As measured, BaGe2 (I41/amd) has a = 4.769, c = 14.737 Å.
Task: estimate the vdW-DF3-opt2 result for ThSi2-type barium digermanide.
Answer: length of lattice vector a 4.756 angstrom and cell length c 14.771 angstrom

Measurements on ThN (Fm-3m) find a = 5.167 Å (rocksalt).
Task: estimate the optB86b-vdW result for rock-salt ThN (Fm-3m).
Answer: length of lattice vector a 5.155 angstrom

Task: estimate the r²SCAN result for LuNiSi3 (Cmmm).
Answer: length of lattice vector a 3.878 angstrom, unit cell dimension b 20.747 angstrom and cell length c 3.883 angstrom

Measurements on MnAs (P63/mmc) find a = 3.71, c = 5.69 Å (NiAs type).
Q: What does PBEsol give for α-manganese arsenide (P6_3/mmc, No. 194)?
A: The length of lattice vector a is 3.589 angstrom and the cell length c is 5.278 angstrom.

In experiments on FePt (P4/mmm), a = 2.722, c = 3.7 Å.
Q: What does r2SCAN+rVV10 give for fct iron platinum?
A: The length of lattice vector a is 2.722 angstrom and the cell length c is 3.712 angstrom.

When Mn2VGa (Fm-3m) is measured, a = 6.095 Å (diffraction).
Task: estimate the r2SCAN+rVV10 result for Heusler Mn2VGa (Fm-3m, No. 225).
Answer: length of lattice vector a 6.023 angstrom

Q: What does vdW-DF3-opt2 give for inverse spinel cobalt gallate (Imma, No. 74)?
A: The length of lattice vector a is 5.729 angstrom, the unit cell dimension b is 5.979 angstrom and the cell length c is 8.457 angstrom.

Experiment gives RbFeMo2O8 (P-3m1) a = 5.69, c = 7.48 Å.
Q: What does r2SCANh give for trigonal rubidium iron molybdate (RbFeMo2O8) (P-3m1, No. 164)?
A: The length of lattice vector a is 5.685 angstrom and the cell length c is 7.461 angstrom.

Experimentally, YN (Fm-3m) has a = 4.88 Å (X-ray diffraction).
Q: What does HSE06+D3 give for rock-salt yttrium mononitride?
A: The length of lattice vector a is 4.833 angstrom.

Experiment gives Ba3MgNb2O9 (P-3m1) a = 5.774, c = 7.087 Å (diffraction).
Q: What does r²SCAN give for trigonal barium magnesium niobate (Ba3MgNb2O9) (P-3m1, No. 164)?
A: The length of lattice vector a is 5.785 angstrom and the cell length c is 7.100 angstrom.

Task: estimate the LAK result for chalcopyrite manganese germanium diphosphide.
Answer: length of lattice vector a 5.664 angstrom and cell length c 10.801 angstrom

In experiments on Tl3AsS4 (Pnma), a = 8.894, b = 10.855, c = 9.079 Å (diffraction, on the paper's own axes).
Q: What does r²SCAN give for Tl3AsS4 fangite?
A: The length of lattice vector a is 9.052 angstrom, the unit cell dimension b is 10.965 angstrom and the cell length c is 9.199 angstrom.

In the lab, CsDyZnTe3 (Cmcm) shows a = 4.384, b = 16.709, c = 11.619 Å (153 K, diffraction, on the paper's own axes).
Q: What does rev-vdW-DF2 give for orthorhombic CsDyZnTe3 (Cmcm, No. 63)?
A: The length of lattice vector a is 4.382 angstrom, the unit cell dimension b is 16.717 angstrom and the cell length c is 11.595 angstrom.

In the lab, Nb3Al (Pm-3n) shows a = 5.183 Å (Cr3Si type).
Q: What does MS2 give for A15 triniobium aluminide (Pm-3n, No. 223)?
A: The length of lattice vector a is 5.164 angstrom.

In experiments on Ni2TiGa (Fm-3m), a = 5.88 Å (diffraction).
Q: What does r²SCAN give for Heusler Ni2TiGa (Fm-3m, No. 225)?
A: The length of lattice vector a is 5.831 angstrom.

In experiments on HgSe (F-43m), a = 6.07 Å (zinc blende, 300 K).
Task: estimate the r2SCAN-L result for zinc-blende mercuric selenide.
Answer: length of lattice vector a 6.237 angstrom

Measurements on RuGa2 (Fddd) find a = 8.19, c = 8.712 Å (orthorhombic TiSi2 type, ceramic, powder XRD, on the paper's own axes).
Task: estimate the r²SCAN result for RuGa2 (Fddd).
Answer: length of lattice vector a 4.728 angstrom and unit cell dimension b 8.190 angstrom

As measured, Rh2MnGe (Fm-3m) has a = 5.993 Å (L21, 298 K).
Task: estimate the r²SCAN result for Heusler Rh2MnGe (Fm-3m).
Answer: length of lattice vector a 6.036 angstrom

Measurements on Re2C (P63/mmc) find a = 2.842, c = 9.858 Å (powder XRD).
Q: What does RPBE give for Re2C (P63/mmc)?
A: The length of lattice vector a is 2.868 angstrom and the cell length c is 9.929 angstrom.

In the lab, Ag5SbS4 (Cmc21) shows a = 7.84, b = 12.47, c = 8.54 Å (diffraction, on the paper's own axes).
Q: What does r²SCAN give for stephanite (Ag5SbS4)?
A: The length of lattice vector a is 7.793 angstrom, the unit cell dimension b is 12.394 angstrom and the cell length c is 8.803 angstrom.

Measurements on ScCl3 (R-3) find a = 6.39, c = 17.82 Å (DO5).
Q: What does r2SCAN+D3 give for rhombohedral scandium(III) chloride (ScCl3) (R-3, No. 148)?
A: The length of lattice vector a is 6.355 angstrom and the cell length c is 17.656 angstrom.

Experimentally, IrO2 (P42/mnm) has a = 4.49, c = 3.14 Å (rutile).
Task: estimate the PBE result for tetragonal iridium dioxide (IrO2) (P4_2/mnm, No. 136).
Answer: length of lattice vector a 4.529 angstrom

Measurements on MoO3 (Pnma) find a = 3.958, b = 13.864, c = 3.698 Å (orthorhombic layered alpha, powder XRD, on the paper's own axes).
Q: What does r2SCAN0 give for alpha-molybdic oxide (Pnma, No. 62)?
A: The length of lattice vector a is 14.474 angstrom, the unit cell dimension b is 3.650 angstrom and the cell length c is 3.903 angstrom.

When Ti4O7 (P-1) is measured, a = 5.593 Å (X-ray diffraction, on the paper's own axes).
Q: What does B3LYP give for triclinic tetratitanium heptoxide (Ti4O7) (P-1, No. 2)?
A: The length of lattice vector a is 5.641 angstrom, the unit cell dimension b is 7.037 angstrom, the cell length c is 7.136 angstrom, the unit-cell parameter α is 64.32 degrees, the unit-cell angle β is 71.48 degrees and the unit-cell parameter γ is 75.49 degrees.

When Na2Mg(CO3)2 (R-3) is measured, a = 4.946, c = 16.422 Å (diffraction).
Q: What does LDA give for eitelite Na2Mg(CO3)2?
A: The length of lattice vector a is 4.869 angstrom and the cell length c is 15.860 angstrom.

Experiment gives Sb2Te2Se (R-3m) a = 4.188, c = 29.937 Å (302 K, diffraction).
Q: What does revPBE give for tetradymite-type Sb2Te2Se (remark: it relaxed far from the starting structure)?
A: The length of lattice vector a is 4.269 angstrom and the cell length c is 41.884 angstrom.

Measurements on Pd2HfIn (Fm-3m) find a = 6.53 Å (polycrystal, powder XRD).
Q: What does HSEsol give for cubic Pd2HfIn (Fm-3m, No. 225)?
A: The length of lattice vector a is 6.492 angstrom.

In the lab, Cd4As2I3 (Pa-3) shows a = 12.993 Å (single crystal, X-ray diffraction).
Task: estimate the rev-vdW-DF2 result for cubic Cd4As2I3 (Pa-3, No. 205).
Answer: length of lattice vector a 13.101 angstrom

Experimentally, Ag2WO4 (Fd-3m) has a = 9.335 Å (powder X-ray diffraction).
Q: What does r²SCAN give for gamma-silver tungsten oxide?
A: The length of lattice vector a is 9.347 angstrom.

Experimentally, SnP2S6 (R3) has a = 5.999, c = 19.424 Å (layered rhombohedral R3, hexagonal setting).
Q: What does vdW-DF3-opt2 give for SnP2S6 (R3)?
A: The length of lattice vector a is 6.016 angstrom and the cell length c is 19.188 angstrom.

Measurements on PbSO4 (Pnma) find a = 8.48 Å (synchrotron powder XRD, on the paper's own axes).
Task: estimate the LAK result for barite-type lead sulphate.
Answer: length of lattice vector a 8.536 angstrom, unit cell dimension b 5.454 angstrom and cell length c 7.019 angstrom

Experiment gives Nb5Ga3 (I4/mcm) a = 10.301, c = 5.06 Å (diffraction).
Q: What does PBE0 give for tetragonal Nb5Ga3 (I4/mcm, No. 140)?
A: The length of lattice vector a is 10.305 angstrom and the cell length c is 5.033 angstrom.